Computed values

A neutral Pt-on-As antisite in Pt5InAs (space group P4/mmm) (28-atom cell) was studied in vdW-DF-cx, where its D(E) averaged from about 0.4 eV below to about 0.4 eV above E_F equals 0.499 states/eV per atom.
Within r2SCAN, Zn at the In position (next to 3 As and 1 Sb) in ordered In0.5Al0.5Sb0.5As0.5 (space group P3m1, trigonal) (on 1 of 9 sublattice sites) (remark: doubtful) is found to have an energy of substitution of 0.02 eV.
Within PBEsol, the (100) facet of VTaSe4 (space group Cmmm, orthorhombic) (film thickness 8.7 Å) is found to have a work function Φ of 5.24 eV.
Zr at the Y position in AlB2-type yttrium diboride (on 1 of 8 sublattice sites) was studied in LAK, where its D(E) averaged from about 0.4 eV below to about 0.4 eV above E_F equals 0.258 states/eV per atom.
Within r²SCAN+rVV10, the (010) facet of VCoCu (space group Imm2, orthorhombic) (film thickness 14.0 Å) is found to have a work function Φ of 4.59 eV.
The (0001) facet of hcp lutetium (film thickness 21.9 Å) was studied in PBEsol, where its work function Φ equals 3.44 eV. Experiment gives Lu (P63/mmc) a work function of 3.3 eV (experimental value quoted from Michaelson's 1977 compilation).
SiGeO4 (space group C2221) was studied in PBE+D3 (remark: doubtful: it includes the strain energy of another functional's geometry), where its energy of mixing ΔE_mix (reference states: SiO2 and GeO2, both in space group P41212) equals 12.87 meV/atom.
Within RPBE, the (110) facet of zinc-blende ZnS (space group F-43m, cubic) (film thickness 9.5 Å) is found to have an ionization potential of 5.94 eV. Experiment gives it an ionisation energy of 7.5 eV ((110) face, photoemission).
Within PBEsol, Ba3SnO5 (space group I4/mcm, tetragonal) is found to have a bulk modulus K of 68 GPa.
Within CHGNet 0.3.0 (machine-learned potential), the (10-10) surface of Fe2Si (space group P-3m1) (6.8 Å film) is found to have a surface energy γ of 1.31 J/m^2.
Within PBEsol, Ge at the Ga position in ordered ScIn0.5Ga0.5O3 (space group R3, rhombohedral) (on 1 of 4 sublattice sites) is found to have a theoretical largest gap near E_F of 3.143 eV and a theoretical energy gap between occupied and unoccupied states of 0.000 eV.
Ge substituting for In in a sheet of BiInS3 (1 in 7) was studied in LDA (remark: doubtful), where its electron affinity equals 5.59 eV.